Computed values

Calculations on CF$_{4}$ phase II (at 2 GPa) with HSE06+D3 yield an atomic volume of 11 A^3/atom. Measurements on CF4 (C2/c) at ambient pressure find a volume of 13.32 Å³/atom (diffraction). Calculations on In2AlP2As (space group Cm) with r²SCAN yield an atomic volume of 25 A^3/atom. With r²SCAN, we obtain for Ti6In2O (space group Fm-3m) a Poisson's ratio (Hill) of 0.310, a speed of sound (longitudinal, polycrystalline) of 5.926 km/s, a v$_{t}$ (polycrystal) of 3.111 km/s and a Debye temperature from elastic constants of 410.1 K. With LDA, we obtain for BaAg$_{2}$SiS$_{3}$Se (space group Cmm2) a theoretical band-gap energy of 0.6 eV. Calculations on Ni$_{2}$NbGe$_{2}$ (space group I4/mmm) with vdW-DF2 yield an E$_{form}$ of 0.0 eV/atom. With SevenNet-l3i5 (machine-learned potential), we obtain for V$_{6}$OsCo (space group Pm-3) a lowest ω$_{opt}$(Γ) (< 0 if imaginary) of 105.6 cm⁻¹. With LDA, we obtain for In$_{4}$N$_{2}$PAs (space group Amm2) (remark: doubtful: it includes the strain energy of another functional's geometry) an energy relative to the ordered Pmm2 structure of -17.34 meV atom⁻¹. Calculations on Zn$_{2}$CdS$_{3}$ (space group Cmc2$_{1}$) with HSE06@PBE yield a theoretical band-gap energy of 2.8 eV. Calculations on Co$_{4}$Ni$_{5}$Pt (space group Amm2) (sheared by +1.8% between the [100] and [001] axes) with HSE yield a theoretical band-gap energy of 0.0 eV. With WC, we obtain for CdZnSe$_{2}$ (space group P3m1) (using the CdZnS$_{2}$ cell parameters) a theoretical band-gap energy of 0.9 eV. When unstrained CdZnSe2 (alloy, F-43m) is measured, the band gap is 2.1 eV (experimental value quoted from Adachi's 2009 compilation). With vdW-DF3-opt1, we obtain for La2YBiSb (space group Pmc21) (remark: doubtful: it includes the strain energy of another functional's geometry) an E$_{form}$ of -1.0 eV/atom. Calculations on K$_{2}$AlH$_{5}$ (space group P4/mmm) with HSE yield a compression modulus of 21 GPa.